Simulation summary

At the HSE06@PBE level, Li2TlBiCl6 (space group Fm-3m) shows a computed band gap of 1.86 eV. At the DFT-PBEsol level, InGaAlP3 (space group P3m1) shows a computed band gap of 0.73 eV. At the HSE06@PBE level, trigonal K₂GeF₆ shows a computed band gap of 8.46 eV. At the PBE0@PBE level, RbCsGe₂Br₆ (space group Pm) shows a computed band gap of 4.79 eV. According to HSE06@PBE, C (space group Fd-3m) (-3% uniaxial strain along [001], other dimensions held) has a computed band gap of 4.50 eV. Experimentally, unstrained C (diamond, Fd-3m) has a band gap of 5.45 eV. According to DFT (LDA), a sheet of MoVSe4 has a computed band gap of 0.00 eV. At the PBE0@PBE level, hexagonal BN shows a computed band gap of 5.49 eV. As measured, it has a band gap of 6.0 eV (hexagonal (α-BN), approximate). According to DFT (LDA), bulk Janus 3R-MoSSe has a computed band gap of 0.61 eV. In the lab, MoSSe (Janus 1H monolayer, P3m1) shows an optical gap of 1.75 eV (monolayer, 77 K, photoluminescence). At the DFT-PBE level, BaSrRu2O6 (space group Amm2) (+1.5% biaxial strain in the (100) plane, other dimensions held) shows a computed band gap of 0.00 eV. At the DFT-PBE level, ZrGeO₄ (space group Cmmm) shows a computed band gap of 1.30 eV. At the PBE+SOC level, a sheet of WMoSe3S shows a computed band gap of 1.36 eV. According to PBEsol0, CdVBiO6 (space group P-1) (on the lattice of CdTaVO6) has a computed band gap of 2.89 eV. At the DFT-HSE06 level, half-Heusler FeTaSb (space group F-43m) (biaxial ε_∥ = -0.5%, (001) plane) (remark: doubtful: the differences between the cells may be largely numerical noise or rounding) shows a computed band gap of 1.59 eV. As measured, unstrained FeTaSb (F-43m) has a band gap of 0.53 eV (room-temperature FTIR reflectance). At the optB88-vdW level, the barium calcium iridium oxide BaCaIr₂O₆ (space group P4/mmm) (3 GPa) shows a computed band gap of 0.00 eV. According to GW (G0W0@PBE), the strontium calcium fluoride SrCa₂F₆ (space group P-3m1) has a computed band gap of 10.33 eV. According to PBE+D3(BJ), the calcium copper oxide CaCu₂O₂ (space group I4₁/amd) (biaxial ε_∥ = +1%, (001) plane) has a computed band gap of 1.63 eV. At the DFT-HSE06 level, the lead ruthenium oxide PbRuO₃ (space group Pm-3m) (5 GPa) shows a computed band gap of 0.00 eV. At the HSE06@PBE level, Ga3Al3AsP5 (space group P1) (+4.5% shear strain between [100] and [001]) shows a computed band gap of 1.93 eV. According to DFT-HSE06, a sheet of SnSSe has a computed band gap of 1.64 eV. According to DFT-r2SCAN, the lead hafnium niobium oxide Pb₂HfNbO₆ (space group P4/mmm) (biaxial ε_∥ = +2.25%, (100) plane) has a computed band gap of 0.00 eV. At the HSE06@PBE level, the potassium tantalum niobium oxide K₂TaNbO₆ (space group P4mm) (biaxial ε_∥ = -0.8%, (001) plane) shows a computed band gap of 3.52 eV. As measured, unstrained KTa0.5Nb0.5O3 (alloy) has a band gap of 3.6 eV. According to PBE+D3(BJ), the Au-Ag-In compound AuAg₉In₂ (space group Cmmm) (12 GPa) has a computed band gap of 0.00 eV. At the LAK level, the Ru-Cu-Ni-Al compound Ru₃Cu₂NiAl₆ (space group Cmmm) shows a computed band gap of 0.00 eV. According to MS2, litharge (PbO) (biaxial ε_∥ = -1%, (001) plane) has a computed band gap of 1.12 eV. In the lab, unstrained PbO (tetragonal alpha-PbO (litharge), P4/nmm) shows a band gap of 1.8 eV (single crystal, reflectivity).